Computed values

When rhombohedral germanium selenide is calculated with optB88-vdW (remark: without LO-TO splitting), the highest zone-center phonon is 167 cm-1. In experiments on GeSe (gamma, hexagonal layered, P63mc), the highest zone-centre phonon is 269 cm⁻¹ (Raman spectroscopy).
We ran SevenNet-0 (machine-learned potential) on Mo3HfN4 (space group P2/m) (remark: without LO-TO splitting) and found that its highest zone-center phonon is 657 cm-1.
We ran DFT (PBE) on HfSi (space group Cmmm) (remark: without LO-TO splitting) and found that its highest zone-center phonon is 310 cm-1.
When Ag2Li (space group P2/m) (+1.5% axial strain in the [010] direction) is calculated with SevenNet-l3i5 (machine-learned potential) (remark: without LO-TO splitting), the highest zone-center phonon is 353 cm-1.
When Mo3WS5Se3 (space group Pm) (sheared by +6.75% between the [010] and [001] axes) is calculated with GFN1-xTB (tight binding) (remark: doubtful: it relaxed to a cell whose proportions differ from the given one's by over 8%; without LO-TO splitting), the highest zone-center phonon is 404 cm-1.
We ran PBE+D3(BJ) on In4TeSe2S (space group P3m1) (remark: without LO-TO splitting) and found that its highest zone-center phonon is 246 cm-1.
We ran DFT (PBEsol) on Sc2AlN3 (space group Immm) (+2.25% shear strain between [001] and [100]) (remark: without LO-TO splitting) and found that its highest zone-center phonon is 631 cm-1.
We ran DFT (PBEsol) on ordered HgS0.25Se0.75 (space group Pm) (remark: without LO-TO splitting) and found that its highest zone-center phonon is 246 cm-1.